DFT (PBEsol) predicts that a two-dimensional (2D) nanosheet of In3GaTe2Se2 (-1% uniaxial strain in its plane, at right angles to a shortest lattice vector) (remark: doubtful) has a CBM depth below vacuum of 4.35 eV.

DFT (PBE) predicts that Ru4Co [R-3m, no. 166] has a magnetization M of 0.30 μB per atom.

When unstrained Sr2RuO4 (I4/mmm) is measured, the volume is 13.63 Å³/atom (295 K, diffraction). DFT (PBE) predicts that K2NiF4-type distrontium ruthenate (+1% biaxial strain in the (100) plane) has a mean atomic volume of 14.0 Å³/atom.

Measurements on InAs (F-43m) find a Poisson's ratio of 0.3, a microindentation hardness of 3.237 GPa, a longitudinal speed of sound of 4.35 km/s and a transverse speed of sound of 2.35 km/s. Measurements on InAs (sphalerite, F-43m) find a Debye temperature of 249 K (0 K). GFN1-xTB (tight binding) gives wurtzite InAs [P63mc] a C44 of 11.22 GPa, a Poisson's ratio from the Hill-averaged bulk and shear moduli of 0.373, a Vickers hardness H_V from an empirical formula of 2.212 GPa, a polycrystalline P-wave velocity of 3.599 km/s, a S-wave velocity of the polycrystalline material of 1.617 km/s and an elastic-constant Debye temperature T_D of 178.6 K.

PBE0@PBE predicts that In3Al2BN6 [P31m, no. 157] (+1% uniaxial strain along [0001]) has a computed bandgap energy of 2.38 eV.

PBE+U gives MgGdPb [Pnma, no. 62] an a of 7.690 Å, a b of 4.612 Å and a cell length c of 9.200 Å.

MACE-MPA-0 (machine-learned potential) gives HfSnGeSiS8 [P2] an E_f of -0.52 eV/atom.

Experiment gives Ni (Fm-3m) an ordered moment of 0.62 μB (for Ni, neutron scattering) and a plasma energy of 4.9 eV. Experiment gives Ni (Fm-3m) a product of resistivity and mean free path of 18.3 10⁻¹⁶ Ω m² (film, 295 K, by Fuchs' model, Fuchs-Sondheimer fit of resistivity against thickness). rev-vdW-DF2 gives Ni [Fm-3m] a N(E) within ~0.2 eV of E_F of 1.681 states/eV per atom, an average v_F of 2.803 10⁵ m/s, a near-E_F spin polarization of -80.10 %, a max. atomic spin moment m_s of 0.646 μB, an isotropically averaged Drude plasma energy of 7.070 eV and an orientation-averaged ρλ product of 4.058 10⁻¹⁶ Ω m².

LAK gives MnPd2 [Pnma, no. 62] (+1.5% uniaxial strain along [001]) a magnetization M of 0.00 μB per atom.

DFT (r2SCAN) gives a sheet of V2MoO8 (-0.5% uniaxial strain along a shortest lattice vector) an a of 3.591 Å, a b of 18.59 Å, an average nearest-neighbour interatomic distance of 1.708 Å, a thickness between the outermost atoms of 4.255 Å, a distance from oxygen to the closest atom in its first coordination shell of 1.561 Å and a longest O–neighbour distance in the first coordination sphere of 1.982 Å.

DFT (PBEsol) gives MgZnO2 [P4mm, no. 99] (+1.5% uniaxial strain along [001]) a minimum optical phonon frequency ω_min at the Γ point (imaginary modes negative) of 97.50 cm^-1, a mean clamped-ion dielectric constant of 4.225, a direction-averaged n(0) of 2.055 and a Δn (n_e − n_o) of -0.023.

vdW-DF-cx predicts that cubic perovskite BaNbO3 [Pm-3m, no. 221] has a Poisson's ratio from the Hill-averaged bulk and shear moduli of 0.281, a polycrystalline P-wave velocity of 6.804 km/s, a S-wave velocity of the polycrystalline material of 3.753 km/s and an elastic-constant Debye temperature T_D of 518.4 K.

DFT (r2SCAN) predicts that Li2TaNbO6 [Fm-3m, no. 225] (at 7.5 GPa) (remark: doubtful) has a conduction-band effective mass of 0.42 m0.

HSE06@PBE gives Sn2OH2 [C2/m, no. 12] (-0.75% biaxial strain in the (010) plane) (remark: doubtful: the step to a band edge, which was taken from another method's bands, may not hold here) a computed smallest direct gap of 0.789 eV.

DFT (PBEsol) predicts that Cd5S3Se2 [R3m, no. 160] (-1.5% biaxial strain in the (11-20) plane) has a mean atomic volume of 25.7 Å³/atom.

DFT (PBEsol) predicts that Cu2CdSnO4 [C2/m, no. 12] (-2.4% biaxial strain in the (100) plane) has a longest Sn–neighbour distance in the first coordination sphere of 2.110 Å and a (100) out-of-plane strain of 1.484 %.

Experiment gives Ga0.25Al0.75As (alloy, F-43m) a band gap of 2.0 eV (300 K, indirect, Schottky barrier photoresponse). HSE06@PBE gives GaAl3As4 [P-4m2, no. 115] a computed bandgap energy of 1.99 eV.

DFT (PBEsol) predicts that NaLiTe2 [P6_3/mmc, no. 194] (at 1.5 GPa) has a mean atomic volume of 26.7 Å³/atom.

DFT (r2SCAN) gives Ni3Sn2Bi2 [Cm] (-1% uniaxial strain along [100]) a N(E) within ~0.2 eV of E_F of 0.474 states/eV per atom.

DFT (r2SCAN) predicts that ScBP2 [P-3m1] (at 7.5 GPa) has an a of 3.232 Å, a cell length c of 12.59 Å, a crystallographic density D_x of 3.434 g/cm3, an average nearest-neighbour interatomic distance of 2.210 Å, a distance from boron to the closest atom in its first coordination shell of 1.957 Å and a longest B–neighbour distance in the first coordination sphere of 1.957 Å.

DFT (PBEsol) predicts that Nb2TaN3 [P-6m2, no. 187] has a crystallographic density D_x of 10.84 g/cm3, an average nearest-neighbour interatomic distance of 2.191 Å, an a of 2.955 Å, a cell length c of 16.56 Å and a Ta-site bond length averaged over the 6 nearest neighbours of 2.191 Å.

DFT (r2SCAN) predicts that MgSn2TeO6 [Fm-3m] has an E_f of -1.43 eV/atom.

Experiment gives GaN (P63mc) a band gap of 3.44 eV (direct). DFT (PBEsol) predicts that wurtzite gallium nitride has a computed smallest direct gap of 1.912 eV.

DFT (PBE) gives BaLa3P3S [P-6m2, no. 187] a crystallographic density D_x of 4.198 g/cm3, an average nearest-neighbour interatomic distance of 2.951 Å, an a of 5.111 Å, a cell length c of 11.87 Å and a mean first-shell distance at the P site of 2.963 Å.